Computed values

Q: What does r²SCAN give for CsK2Cu3P2 (space group R-3m, rhombohedral)?
A: The bulk modulus is 28 GPa.

Q: What does r²SCAN give for Zr2Ag2Al (space group P4/mbm, tetragonal)?
A: The bulk modulus is 117 GPa.

Q: What does r2SCAN+U give for FeRh2O4 (space group I41/amd)?
A: The bulk modulus is 196 GPa.

Task: estimate the r²SCAN result for TlCoFe2Te3 (space group P2_1/m, monoclinic).
Answer: bulk modulus 34 GPa

Task: estimate the r²SCAN result for LiIrPd3CdZn2 (space group Cmme, orthorhombic).
Answer: bulk modulus 144 GPa

Task: estimate the r²SCAN result for Sc2C (space group Fd-3m, cubic).
Answer: bulk modulus 89 GPa

Q: What does r2SCAN+rVV10 give for Cr2Ta2O11 (space group R-3m)?
A: The bulk modulus is 49 GPa.

Task: estimate the r²SCAN result for AgCr2As2S4 (space group R-3m, rhombohedral).
Answer: bulk modulus 56 GPa

Task: estimate the r²SCAN result for Co5AlB4 (space group Pmmm).
Answer: bulk modulus 225 GPa

Q: What does r²SCAN give for Hf7C5Bi4 (space group P-3m1, trigonal)?
A: The bulk modulus is 65 GPa.

Task: estimate the r2SCAN+U result for Sr2NiO4 (space group I4/mmm, tetragonal).
Answer: bulk modulus 114 GPa

Task: estimate the r2SCAN+U result for LiNiVO4 (space group Imma, orthorhombic).
Answer: bulk modulus 139 GPa

Q: What does r²SCAN give for Ni2GaSi (space group P2_1, monoclinic)?
A: The bulk modulus is 184 GPa.

When Hf3N4 (I-43d) is measured, the bulk modulus is 227 GPa (powder, compression measurements).
Task: estimate the PBEsol result for Hf3N4 (space group P-1).
Answer: bulk modulus 193 GPa

Q: What does r2SCAN+U give for Cs8TaMo3O16 (space group P-1, triclinic)?
A: The bulk modulus is 21 GPa.

Q: What does PBEsol give for Ta3Ir (space group Pm-3n, cubic)?
A: The bulk modulus is 263 GPa.